* orthorhombic SnAg2TeS2(100) slab in Cmc21: r2SCAN+rVV10 ionization potential (IP) 5.51 eV
* Ce3GeO8 in I-42m, (102) surface: r²SCAN ionization potential (IP) 6.30 eV
* tetragonal AgBaSF(102) slab in P4/nmm: r2SCAN+rVV10 ionization potential (IP) 4.21 eV
* wurtzite-derived Zn2PN3(100) slab: r²SCAN ionization potential (IP) 5.32 eV
* rhombohedral Sb2TeBr(0001) slab in R-3m: r2SCAN+rVV10 ionization potential (IP) 5.34 eV
* tetragonal YBiP2O8(100) slab in I-4m2: r²SCAN ionization potential (IP) 7.58 eV
* HgSc2O4 in C2/m, (001) surface: r²SCAN ionization potential (IP) 6.68 eV
* orthorhombic ScP5O14(001) slab in Pnma: r²SCAN ionization potential (IP) 7.87 eV
* rhombohedral BaTiF6 (barium fluorotitanate) in R-3m, (11-20) surface: r2SCAN+U+rVV10 ionization potential (IP) 9.42 eV
* AlSb (aluminium antimonide), (110) surface: r2SCAN+rVV10 ionization potential (IP) 5.09 eV; vs observed: ionisation energy 5.22 eV ((110) face)
* orthorhombic MnBaSe2(101) slab in Pnma: r2SCAN+rVV10 ionization potential (IP) 4.83 eV
* 3R-copper indium oxide(01-12) slab: r2SCAN+U ionization potential (IP) 5.34 eV
* orthorhombic Ac2GeO5(001) slab in Pnma: r²SCAN ionization potential (IP) 3.93 eV
* tetragonal ordered In0.75Ga0.25Sb(102) slab in I-42m: r2SCAN+rVV10 ionization potential (IP) 4.73 eV
* CuPt-ordered In0.5Ga0.5Sb(11-20) slab in R3m: r²SCAN ionization potential (IP) 4.70 eV
* orthorhombic Pr2SeS2(100) slab in Pnma: r²SCAN (remark: 4f levels left out) ionization potential (IP) 6.02 eV
* fergusonite LaNbO4 in C2/c, (010) surface: r2SCAN+rVV10 ionization potential (IP) 7.17 eV
* monoclinic HgMg2Se3(010) slab in Cc: r²SCAN ionization potential (IP) 6.30 eV
* rhombohedral ZnCdTeSe(11-20) slab in R3m: r²SCAN ionization potential (IP) 5.67 eV
* orthorhombic CdCa2Sb2(100) slab in Pnma: r2SCAN+rVV10 ionization potential (IP) 3.28 eV
* orthorhombic Li2Ge2O5 (lithium digermanate) in Ccc2, (010) surface: r²SCAN ionization potential (IP) 6.71 eV
* monoclinic P2TeSe2(201) slab in C2/m: r2SCAN+rVV10 ionization potential (IP) 4.89 eV
* orthorhombic SnAs4O12(100) slab in Pbcn: r²SCAN ionization potential (IP) 8.98 eV
* PbNd2Si2Se8 in C2/c, (11-1) surface: r2SCAN+rVV10 (remark: 4f levels left out) ionization potential (IP) 5.50 eV